DFT results

According to Stillinger-Weber (force field), ordered ZnS0.25Se0.25Te0.5 (space group #38) has a mean atomic volume of 25 Å3/atom.
At the SOGGA level, UFe2Si2 (space group I4/mmm) shows a mean atomic volume of 14 Å3/atom.
At the r²SCAN+D4 level, CdO (space group Fm-3m) shows a mean atomic volume of 13 Å3/atom. Experiment gives it a volume of 12.94 Å³/atom (diffraction).
At the PET-OMat-S (machine-learned potential) level, LiAuH2 (space group #166) shows a mean atomic volume of 11 Å3/atom.
According to DFT-PBEsol, Zr2FePtSbAs (space group #9) has a mean atomic volume of 19 Å3/atom.
At the PET-MAD-S 1.6 (machine-learned potential) level, scandium monoselenide (space group #63) shows a mean atomic volume of 20 Å3/atom. Experiment gives ScSe (Fm-3m) a volume of 20.09 Å³/atom (diffraction).
According to DFT-PBEsol, TaRuCo (space group P63/mmc) has a mean atomic volume of 13 Å3/atom.
At the DFT (r2SCAN) level, TlPS3 (space group Immm) shows a mean atomic volume of 26 Å3/atom. In the lab, it shows a volume of 24.65 Å³/atom (diffraction).
At the DFT (r2SCAN) level, Pt3AuSb8 (space group R-3) shows a mean atomic volume of 24 Å3/atom.
At the r²SCAN+D3(BJ) level, Sr5CaO6 (space group #12) shows a mean atomic volume of 16 Å3/atom.
According to DFT-PBEsol, Mn7As2P2 (space group #38) has a mean atomic volume of 12 Å3/atom.
At the DFT (r2SCAN) level, Cu3ScAl2SiSe8 (space group P-4) shows a mean atomic volume of 23 Å3/atom.